{"compound": "Ge7C", "space_group": "Amm2", "method": "GFN1-xTB (tight binding)", "remark": "without LO-TO splitting", "highest-frequency Γ mode without LO–TO splitting [cm⁻¹]": 401}
{"compound": "NaCrSe2", "space_group": "C2/m", "system": "at 1 GPa", "method": "GGA-PBE", "remark": "not the ground state", "maximum first-shell Na–neighbour separation r_max [angstrom]": 2.966, "relative volume change [%]": -2.012}
{"compound": "In2HfSiO7", "space_group": "Cm", "method": "HSE06@PBE", "calculated E_gap [eV]": 4.4}
{"compound": "MgCd2Zn3O6", "space_group": "P3m1", "method": "LDA", "calculated lowest direct bandgap [eV]": 0.205}
{"compound": "TiNbRuAl", "space_group": "F-43m", "system": "at a pressure of 7.5 GPa", "method": "GGA-PBE", "volume [Å³ per atom]": 15}
{"compound": "Cs4CrO4", "space_group": "C2/c", "method": "PBE+U", "magnetic moment per atom [Bohr magnetons per atom]": 0.2}
{"compound": "BN", "system": "freestanding sheet", "method": "PET-OMat-S (machine-learned potential)", "remark": "without LO-TO splitting", "highest-frequency Γ mode without LO–TO splitting [cm⁻¹]": 1338}
{"compound": "Na5CoO4", "space_group": "Pmn2_1", "method": "PBE+U", "cell length a [angstrom]": 7.672, "b-axis length [angstrom]": 6.081, "lattice parameter c [angstrom]": 5.943}
{"compound": "MgAgAs-type LuNiSb", "method": "PET-OMat-S (machine-learned potential)", "volume [Å³ per atom]": 20, "measured": "volume 20.04 Å³/atom (diffraction)"}
{"compound": "L12 AlPt3", "method": "optB88-vdW", "density of electronic states g(E) within roughly 0.2 eV on either side of the Fermi level [states/eV per atom]": 0.729, "avg. Fermi velocity vF [10⁵ m/s]": 3.861}
{"compound": "GeScInSe4", "space_group": "I-4m2", "system": "-3% uniaxial strain along [001], other dimensions held", "method": "GGA-PBEsol", "average nearest-neighbor distance [angstrom]": 2.645, "d_min(In–first shell) [angstrom]": 2.699, "maximum first-shell In–neighbour separation r_max [angstrom]": 2.737}
{"compound": "Sc4Al3N7", "space_group": "R-3m", "system": "-1% (0001) biaxial strain", "method": "r²SCAN", "volume [Å³ per atom]": 10}
{"compound": "kappa-Fe3AlC", "system": "uniaxially strained by +0.75% along [001]", "method": "PET-OMat-S (machine-learned potential)", "volume [Å³ per atom]": 10}
{"compound": "ordered Zr0.5Ti0.5O2", "space_group": "P-4m2", "system": "at a pressure of 4 GPa", "method": "PET-OMAD-S (machine-learned potential)", "volume [Å³ per atom]": 10}
{"compound": "In2AlSb3", "space_group": "I-4m2", "system": "-0.5% (001) biaxial strain", "method": "PET-OMat-S (machine-learned potential)", "volume [Å³ per atom]": 34}
{"compound": "CsSbP2", "space_group": "Fd-3m", "method": "GGA-PBEsol", "volume [Å³ per atom]": 48}